1. LiInO2 (lithium indate) in P-6m2: DFT-LDA (remark: doubtful: the gap is so narrow that the bands may be inverted) directionally averaged hole effective mass (harmonic mean) 1.492 mₑ
2. tellurium-I, +2% biaxial strain in the (0001) plane: PBEsol+D3(BJ) atomic volume 30.7 Å3/atom [measured: unstrained Te (P3121): volume 33.94 Å³/atom (diffraction)]
3. hcp elemental silver: r²SCAN+D3(BJ) theoretical band gap 0.00 eV [measured: Ag (Fm-3m): band gap 0 eV (a metal, no gap)]
4. Ti3NbSi2Ge2 in Pmmm: rSCAN (remark: doubtful: it includes the strain energy of another functional's geometry) E_form -0.45 eV/atom
5. Heusler MnPd2Sb in Fm-3m: DFT (PBEsol) length of lattice vector a 6.367 Å, crystallographic density Dx 10.03 g/cm^3, mean distance to the closest neighbouring atom 2.757 Å, d_min(Mn–first shell) 2.757 Å, distance from manganese to the furthest atom in its first coordination sphere 2.757 Å [measured: a = 6.42 Å (L2_1 Heusler)]
6. ordered WS1.75Se0.25 in P3m1, +0.8% uniaxial strain along [1-100]: GFN1-xTB (tight binding) energy difference ΔE with respect to the unstrained lattice 0.656 meV per atom, σ (uniaxial, tension positive) 1.515 GPa
7. mercury antimonide (HgSb3) in Pm-3m: DFT-LDA (remark: doubtful) average band velocity magnitude at EF 6.604 10⁵ m/s
8. TaK2PO6 in Fm-3m: DFT (PBEsol) static dielectric constant κ 36.1
9. AlIn6P4As3 in R3m: PET-OMat-S (machine-learned potential) atomic volume 26.9 Å3/atom
10. ZrSeTe in P-6m2: PBE+D3(BJ) atomic volume 26.7 Å3/atom
11. ordered Hg0.25Mg0.75S0.5Se0.5 in Cmm2: r²SCAN+D3(BJ) atomic volume 24.7 Å3/atom
12. Pt-Cu-Al compound Pt2CuAl6 in I4/mmm, +1.5% biaxial strain in the (001) plane, other dimensions held: MACE-MPA-0 (machine-learned potential) (remark: without LO-TO splitting) maximum zone-center phonon frequency (no LO-TO splitting) 277 1/cm
13. sellaite (magnesium difluoride): revPBE+D3(BJ) total-energy difference E − E_Pa-3 -26.72 meV per atom
14. ordered Zr0.5Hf0.5O2 in P2/c, on the lattice of ZrTiO4: PET-MAD-S 1.6 (machine-learned potential) frequency of the lowest Γ-point optical mode (negative values denote imaginary frequencies) -111.8 1/cm
15. indium gallium phosphide (InGa2P3) in I-4m2: DFT (PBEsol) bulk elastic modulus 78 GPa
16. bismuth ruthenium iron oxide (Bi2RuFeO6) in R3, +3% uniaxial strain along [0001], other dimensions held: DFT (PBE) total magnetic moment per atom 0.40 μ_B/atom
17. In2Ga2P3As in R3m, +1% uniaxial strain along [0001]: DFT-LDA energy difference ΔE with respect to the unstrained lattice 0.915 meV per atom, σ (uniaxial, tension positive) 1.281 GPa
18. Si3Ge2Sn in P3m1, +1% uniaxial strain along [0001]: CHGNet 0.3.0 (machine-learned potential) atomic volume 23.7 Å3/atom
19. ordered Sn0.25Si0.75O2 in Immm, -2% biaxial strain in the (001) plane: DFT (PBE) length of lattice vector a 5.575 Å, unit-cell parameter b 5.994 Å, c-axis length 6.368 Å, crystallographic density Dx 5.166 g/cm^3, mean distance to the closest neighbouring atom 1.788 Å, d_min(O–first shell) 1.734 Å
20. Si2GeO6 in C222, +2.4% biaxial strain in the (100) plane: DFT (PBEsol) distance from oxygen to the furthest atom in its first coordination sphere 1.757 Å, out-of-plane strain normal to (100) -2.378 %
21. ordered Ge0.625Si0.375 in P3m1, +2.4% uniaxial strain along [1-100]: DFT (r2SCAN) theoretical band gap 0.25 eV
22. barium magnesium selenide (BaMgSe2) in R-3m, at 4 GPa: LAK theoretical lowest direct bandgap 3.028 eV
23. HfTi2Nb2N5 in R3m, +1% uniaxial strain along [0001]: DFT (PBE) energy difference ΔE with respect to the unstrained lattice 1.139 meV per atom, σ (uniaxial, tension positive) 3.463 GPa
24. Tl2NiSnTe4 in I-42m: DFT (r2SCAN) (remark: doubtful: it relaxed to a cell whose proportions differ from the given one's by over 8%) highest spin magnetic moment among all atomic sites 1.178 Bohr magnetons